Computed values

MgZnO2 in R-3m, -1.5% biaxial strain in the (0001) plane; DFT-PBEsol; volume: 9.3 Å3/atom
SiGeO4 in I-4m2; DFT-PBE; volume: 9.9 Å3/atom
titanium molybdenum nitride (TiMoN₂) in P-3m1, No. 164; rev-vdW-DF2; volume: 9.8 Å3/atom
diamond (C), at 6 gigapascals; LCBOP (force field); volume: 5.6 Å3/atom; vs observed: C (Fd-3m) at ambient pressure: volume 5.67 Å³/atom (283 K, diffraction)
magnesium zinc oxide (MgZn₂O₃) in P6₃mc, No. 186, (10-10)-plane biaxial strain: +2%; DFT-PBE; volume: 12.6 Å3/atom
BiVAs₂Br₂ in Pmm2, No. 25; DFT (LDA); volume: 25.4 Å3/atom
cobalt platinum nickel silicide (CoPtNi₂Si₄) in Pm, No. 6; DFT-PBEsol; volume: 12.6 Å3/atom
orthorhombic RuB₂; AM05; volume: 8.8 Å3/atom; vs observed: volume 8.97 Å³/atom (diffraction)
In2PN in P-4m2; DFT-r2SCAN; volume: 20.2 Å3/atom
calcium chromium oxide (Ca₄Cr₂O₇) in Cmce, No. 64; PBE+U; volume: 13.0 Å3/atom
Fe-Ni compound Fe₃Ni₂ in C2/m, No. 12, -1.5% [001] uniaxial strain; MEAM (force field); volume: 11.5 Å3/atom
barium zirconium titanium oxide (Ba₂ZrTiO₆) in P4/mmm, No. 123, -1.2% [100] uniaxial strain; rigid-ion Morse (force field); volume: 13.7 Å3/atom
SiSn in Cm, No. 8, -2% [010] uniaxial strain; DFT-PBEsol; volume: 26.3 Å3/atom
zinc-blende ZnS in F-43m, -1.6% uniaxial strain along [110]; Stillinger-Weber (force field); volume: 19.7 Å3/atom; vs observed: unstrained ZnS (F-43m): volume 19.09 Å³/atom (diffraction)
GaB5N4P2 in Amm2, at 0.5 GPa; MACE-MPA-0+D3(BJ) (machine-learned potential) (remark: doubtful: it relaxed to a cell whose proportions differ from the given one's by over 8%); volume: 11.8 Å3/atom
lead tin selenide (Pb₄SnSe₅) in R-3m, No. 166, (0001)-plane biaxial strain: -0.5%; PET-OMAD-S (machine-learned potential); volume: 27.9 Å3/atom